We ran SevenNet-0 (machine-learned potential) on orthorhombic Al2Ga3AsSb4(100) (space group Imm2) (8.6 Å thick film) and found that its E_surf is 0.41 J m-2.
When orthorhombic AlWMo2 (space group Imm2) is calculated with WC, the average DOS within approximately ±0.4 eV of the Fermi level is 0.698 states/eV per atom.
We ran DFT (PBEsol) on Se replacing S (Se_{S}) (next to 3 Cd and 1 Hg) in trigonal Hg4Cd2S3Te3 (space group P3m1) (1-in-9 replacement) and found that its unit-cell parameter a is 4.382 Å, its lattice constant c is 21.52 Å, its average distance from the impurity site to the 4 nearest atoms is 2.690 Å and its per-atom volume change ΔV/V_0 is 0.735 %.
We ran DFT (PBEsol) on rhombohedral GaBNSb(11-20) (space group R3m) (5.2 Å thick film) and found that its average distance from each atom to its closest neighbor is 1.777 Å, its film thickness (nucleus to nucleus) is 4.232 Å and its minimum atomic pair distance r_min is 1.388 Å.
We ran PBE0@PBE on a neutral Te interstitial in Cd5SeTe4 (space group Cm) (30-atom cell) and found that its theoretical largest energy gap near the Fermi level is 2.065 eV and its theoretical energy of the lowest unoccupied state relative to the highest occupied state is 2.065 eV. In experiments on undoped Cd5SeTe4 (alloy, F-43m), the band gap is 1.43 eV (photoluminescence).
When the (10-10) surface of wurtzite GaAs (space group P63mc) (10.6 Å film) is calculated with PET-MAD-S 1.6 (machine-learned potential), the E_surf is 0.59 J m-2. In the lab, GaAs (zinc-blende, F-43m) shows a surface energy of 0.86 J/m² ((110) face).
When a sheet of GeIn2Te4 is calculated with DFT (PBEsol), the E_vac − E_F is 5.16 eV.
When the (110) surface of NbMo (space group Pm-3m) (13.7 Å film) is calculated with DFT (PBEsol) (remark: doubtful: it includes the strain energy of another functional's geometry), the E_surf is 2.89 J m-2.